First-principles data

According to r²SCAN, Ni2B (dinickel boride) (I4/mcm) ((001) in-plane biaxial strain of -2%) has a lowest optical phonon at the zone centre (negative if imaginary) of 145.4 cm⁻¹. At the Tersoff (force field) level, hexagonal-diamond germanium (remark: without LO-TO splitting) shows a top optical phonon of 330 cm-1. As measured, it has a highest zone-centre phonon of 299 cm⁻¹ (4-layer polytype, powder, Raman). According to PBEsol, Ta8Al (I4/mmm) has a density of states within about 0.2 eV of the Fermi level of 1.050 states/eV per atom. According to SevenNet-0 (machine-learned potential), Rb2CdF4 (I4/mmm) has an energy of formation of -2.51 eV/atom. At the MACE-MPA-0 (machine-learned potential) level, Hf4Au4In3Ga (P-43m) shows a volume of 22.3 Å³/atom. At the PBEsol+DMFT level, Nb3Hg (Pm-3n) shows a largest lasting moment of a d shell in the paramagnet of 0.234 μB, a largest instantaneous moment of a d shell of 1.765 μB and a mass enhancement of the quasiparticles of 1.168. At the r²SCAN level, CsLiTeBr4Cl2 (C2) shows a mean electron mass of 1.74 m_e. According to r²SCAN, GeSi5C2 (Pmm2) (+3.6% uniaxial strain along [100], other dimensions held) has a calculated band gap of 0.00 eV.